Ti-Co-Ni compound Ti5Co6Ni (space group #71); PBEsol; cell volume per atom 12.1 Å³ per atom
iron zinc silicide (Fe6ZnSi) (space group #166); PET-OMat-S (machine-learned potential); cell volume per atom 11.3 Å³ per atom
U-Ga compound UGa2 (space group #191); LDA (remark: doubtful: the cell's symmetry or starting geometry may have kept it from a lower structure); cell volume per atom 17.4 Å³ per atom [experiment: volume = 20.52 Å³/atom (diffraction)]
cubic cesium lead chloride (space group #221), biaxially strained by +1% in the (001) plane; AM05; cell volume per atom 37.0 Å³ per atom [experiment: unstrained CsPbCl3 (Pm-3m): volume = 35.22 Å³/atom (diffraction)]
hafnium vanadium chromium carbide (HfV2CrC4) (space group #160); r2SCAN (remark: doubtful); cell volume per atom 9.8 Å³ per atom
MgHg2STe2 (space group #119), biaxially strained by +0.5% in the (110) plane; PET-OMat-S (machine-learned potential); cell volume per atom 32.7 Å³ per atom
C6H6IP (space group #11), uniaxial [010] strain of -1.6%; r2SCAN+D3(BJ); cell volume per atom 13.2 Å³ per atom
Fe-Co-Rh compound FeCo2Rh (space group #25); PBEsol (remark: not the ground state); cell volume per atom 11.5 Å³ per atom
indium(I) selenide (In2Se) (space group #194); LDA; cell volume per atom 26.5 Å³ per atom
Nb-Sn compound NbSn (space group #139), uniaxial [001] strain of -0.8%; SevenNet-0 (machine-learned potential); cell volume per atom 23.4 Å³ per atom
Ti-Fe-Zn compound TiFe4Zn (space group #216), biaxially strained by +1.6% in the (110) plane; PET-OMat-S (machine-learned potential); cell volume per atom 12.7 Å³ per atom
Sr-Pt-Cu-Ga compound SrPtCuGa2 (space group #129), biaxially strained by +1.5% in the (001) plane; PBEsol; cell volume per atom 19.1 Å³ per atom
Pt2TiS2Se4 (space group #8); r2SCAN+D3(BJ); cell volume per atom 20.8 Å³ per atom
Mg-Co-Ir-Sn compound MgCoIrSn (space group #216); MACE-MPA-0 (machine-learned potential); cell volume per atom 15.4 Å³ per atom
uranium copper silicide (UCu2Si2) (space group #129); SevenNet-l3i5 (machine-learned potential); cell volume per atom 15.4 Å³ per atom [experiment: UCu2Si2 (I4/mmm): volume = 15.75 Å³/atom (diffraction)]
bismuth phosphide (BiP) (space group #12), at a pressure of 0.5 GPa; MACE-MPA-0 (machine-learned potential); cell volume per atom 29.5 Å³ per atom